Computed values

ordered AlP0.2Sb0.8 in R3m was studied in DFT (r2SCAN), where its length of lattice vector a equals 4.272 angstrom and its cell length c equals 52.35 angstrom.
When Al0.5In0.5P (alloy, F-43m) is measured, the smallest direct gap is 2.61 eV (film, 6e+17 carriers per cm³, p-type cladding layer in laser structure, photoreflectance). Within vdW-DF3-opt2, InAlP2 in I-42d is found to have a theoretical largest energy gap near the Fermi level of 1.651 eV and a theoretical E_LUMO − E_HOMO of 1.651 eV.
A Pb atom occupying a Pt lattice site (PbPt) in NbPt2 in Immm (1 in 18) was studied in DFT-PBEsol, where its substitution energy equals 2.2 eV.
Within r2SCAN+SOC, Lu5ScAl2N in I4mm is found to have a density of states within about 0.4 eV of the Fermi energy of 0.747 states/eV per atom and an E_mix (ref. Sc6Al2N and Lu6Al2N, both Fm-3m) of 3.603 meV atom⁻¹.
Within DFT-PBEsol, the (110) surface of ZrRuFeSn in F-43m (6.7 Å film) (remark: doubtful) is found to have a work function φ of 4.3 eV.
Within DFT-PBEsol, the (010) surface of Ga3NAsSb in Imm2 (3.9 Å film) is found to have a specific surface energy of 0.4 J/m².
In experiments on SrBiO3 (P21/c), the volume is 15.38 Å³/atom (diffraction). SrBiO3 in R3 was studied in DFT-PBEsol, where its cell volume per atom equals 16 Å3/atom.
Within DFT-PBEsol, the (100) surface of CaPd2GaGe in P4/nmm (4.2 Å film) is found to have a work function φ of 3.7 eV.
Within B1WC, a Tl atom occupying a K lattice site (TlK) in Rb2KRhF6 in Fm-3m (1 in 4) is found to have a theoretical largest energy gap near the Fermi level of 4.155 eV and a theoretical E_LUMO − E_HOMO of 4.155 eV.
A neutral Mg vacancy defect (VMg) in MgAu2O4 in C2/c (28-atom cell, from the pure elements) was studied in DFT-PBEsol (remark: doubtful: it relaxed to a cell whose proportions differ from the given one's by over 8%), where its energy of formation equals 8.0 eV.
Within GLLB-SC, a two-dimensional crystal of ordered WS1.5Te0.5 in C2/m (2 layers) is found to have an effective mass of electrons of 0.43 m_0.
Within SevenNet-0 (machine-learned potential), La5IrGa2 in Pbam is found to have a cell volume per atom of 30 Å3/atom.